Calculated properties

## Sc₂LiNaF₈ in P2/m
SevenNet-0 (machine-learned potential) results
volume per atom: 12.2 A^3/atom

## AgScGe in P31m, neutral Ag_Ge center (next to 3 Ag and 6 Sc), 27-atom host supercell
r²SCAN+D3(BJ)-ATM results
density of states within about 0.4 eV of the Fermi energy: 0.373 states/eV per atom

## zirconium trichloride in P6₃/mcm, Hf_Zr center, 25% Hf substitution
PBE+D3(BJ) results
density of states within about 0.4 eV of the Fermi energy: 0.299 states/eV per atom

## β-tin nitride(0001) slab in P6₃/m, film thickness 3.4 Å
BLYP results
ionization potential: 5.85 eV
experiment: Sn3N4 (Fd-3m): ionisation energy 5.9 eV (film)

## ferroelectric LiNbO3 in R3c
DFT (PBE) results
volume per atom: 10.9 A^3/atom
experiment: volume 10.61 Å³/atom (293 K, diffraction)

## AlPO4 in P21, (001) surface, 9.0 Å film
HSE06@PBE results
calculated smallest valence-to-conduction band gap at the same k-point: 5.647 eV

## In₃P₂As in I-4m2, neutral Oᵢ center, 30-atom host supercell
DFT (r2SCAN) results
calculated largest eigenvalue gap in the neighborhood of the Fermi level: 0.553 eV
calculated gap between the highest occupied and lowest unoccupied levels: 0.553 eV

## cubic Laves phase Ni₂Zr, Pt_Ni center, 1-in-16 replacement
RPBE results
density of states within about 0.4 eV of the Fermi energy: 1.016 states/eV per atom